Simulation summary

At the B3LYP level, MgSnO2 (I4mm) shows a calculated energy gap of 3.41 eV.

According to DD-r²SCANH, tetragonal K2LiScI2Br4 (I4/m, #87) ((110) in-plane biaxial strain of +1.5%, no out-of-plane cell relaxation) has a calculated energy gap of 5.51 eV.

At the r²SCAN+D4 level, hexagonal SrHOI (P63mc, #186) shows an electron band mass of 0.36 m₀.

According to LDA, ilmenite-type CaSnO3 (biaxial ε∥ = +2%, (0001) plane) has a calculated energy gap of 2.75 eV. Experimentally, unstrained CaSnO3 (R-3) has a band gap of 4.4 eV (powder, optical absorption).

At the SOGGA level, infinite-layer CaCuO2 (biaxial ε∥ = +1%, (100) plane) shows a lowest optical phonon frequency at Γ (imaginary shown as negative) of 109.2 cm^-1.

At the HSE06 level, monoclinic Au2HgSiS3Se (Cm, #8) shows a calculated Eg (direct) of 1.571 eV.

At the PBEsol level, monoclinic Rb3Cr3Te5S (Cm, #8) shows a longitudinal sound speed in the polycrystalline material of 3.530 km/s, a S-wave velocity of the polycrystalline material of 1.990 km/s and a Debye temperature ΘD from the average sound velocity of 216.8 K.

According to r²SCAN+SOC, rhombohedral Nb2B (R3m, #160) (in the Zr2B lattice) has an average DOS within approximately ±0.2 eV of the Fermi level of 0.850 states/eV per atom.

According to PBEsol, Sr3Sc2Cu2O5Se2 (I4/mmm) has a lowest optical phonon frequency at Γ (imaginary shown as negative) of -27.49 cm^-1, an orientationally averaged electronic relative permittivity εr,∞ of 6.138, a zero-frequency electronic refractive index (directional average) of 2.478 and a birefringence Δn (ne − no) of -0.161.

At the PET-MAD-S 1.6 (machine-learned potential) level, hexagonal ZnTe (P6422, #181) (under uniaxial strain of -2.4% in the [1-100] direction) shows a strain energy per atom of 3.680 meV per atom and a longitudinal stress in uniaxial tension (+) or compression (−) of -1.842 GPa.

According to r2SCAN, trigonal Ta3VW2C3 (P3m1, #156) has a ΔHf of -0.46 eV atom⁻¹.

At the r2SCAN level, TaVS5 (P-1) shows a Debye temperature ΘD from the average sound velocity of 351.9 K.

At the PET-OMAD-S (machine-learned potential) level, tetragonal WNbGeSi3 (P4/mmm, #123) shows a lowest optical phonon frequency at Γ (imaginary shown as negative) of 77.30 cm^-1.

According to r2SCAN, trigonal ScZrSnC (P-3m1, #164) has an a-axis lattice constant of 3.382 Å, a unit cell dimension c of 14.67 Å, a density of 6.098 g/cm^3 and a mean distance to the closest neighbouring atom of 2.505 Å.

According to LDA, tetragonal In5AlSb6 (P-4m2, #115) has a volume of 32.8 A^3/atom.

According to vdW-DF, orthorhombic CsRbLi2I4 (Imm2, #44) has an electron band mass of 0.34 m₀.

At the optB86b-vdW level, rhombohedral Ga3B2P5 (R3m, #160) (remark: doubtful: it includes the strain energy of another functional's geometry) shows a ΔHf of -0.19 eV atom⁻¹.

At the r²SCAN+D3(BJ)-ATM level, In3Ga2As4Sb (R3m) (-1% biaxial strain in the (0001) plane) shows a volume of 26.8 A^3/atom.

According to PBEsol+DMFT, cubic Nb3Hg (Pm-3n, #223) has a calculated energy gap of 0.00 eV.

According to HSE06, tetragonal MgY3GaSi (I4/mmm, #139) has an average DOS within approximately ±0.4 eV of the Fermi level of 0.510 states/eV per atom, an isotropic shear modulus μ (Hill approximation) of 26.72 GPa, a Hill Young's modulus EH of 69.77 GPa, a highest zone-center phonon frequency of the computed cell of 247.6 cm^-1, a formation energy referenced to the P4/mmm phases of MgY3Ga2 and MgY3Si2 of 10.16 meV per atom and a Poisson's ratio νH in the Hill approximation of 0.306.

According to HSE03, rhombohedral Ba3Ca3Bi2SbH3 (R32, #155) (at p = 8 GPa) has a volume of 24.5 A^3/atom.

According to HSE06, tetragonal YRuSi (P4/nmm, #129) has a volume of 19.1 A^3/atom.

According to PBEsol, cubic CaPdBi (F-43m, #216) (remark: without LO-TO splitting) has a highest optical phonon frequency at Γ of 188 cm^-1.

According to HSE06, fcc Au (biaxial ε∥ = -3%, (111) plane) has a calculated energy gap of 0.00 eV. Measurements on unstrained Au (Fm-3m) find a band gap of 0 eV (a metal, no gap).

At the PBEsol level, tetragonal Mg3Cd2ZnS6 (P-4m2, #115) shows a Debye temperature ΘD from the average sound velocity of 283.6 K.

According to r²SCAN+rVV10, rhombohedral Ta2V3Mn (R-3m, #166) has an average DOS within approximately ±0.2 eV of the Fermi level of 0.407 states/eV per atom.

At the r²SCAN+SOC level, monoclinic ordered ZnS0.6Se0.4 (C2, #5) (remark: doubtful: it includes the strain energy of another functional's geometry) shows a ΔHf of -0.93 eV atom⁻¹.

According to r2SCAN, tetragonal Au3ZnAl2 (P4/mmm, #123) has a density of 12.33 g/cm^3, a mean distance to the closest neighbouring atom of 2.740 Å, an a-axis lattice constant of 3.294 Å, a unit cell dimension c of 8.815 Å and an average distance from the Au site to its 8 nearest neighbors of 2.754 Å.

According to r2SCAN, hexagonal BeSe (P63/mmc, #194) has a calculated Eg (direct) of 2.989 eV. When BeSe (zincblende, F-43m) is measured, the smallest direct gap is 5.5 eV (direct gap at zone centre).

According to MS1, trigonal TiSi2S6 (P-31m, #162) has a volume of 17.4 A^3/atom.

At the r²SCAN+rVV10 level, SnWSe2Te2 (P3m1) shows a volume of 25.8 A^3/atom.

According to PBEsol, orthorhombic GaAl2Sb3 (Cmc21, #36) has a ΔHf of -0.11 eV atom⁻¹.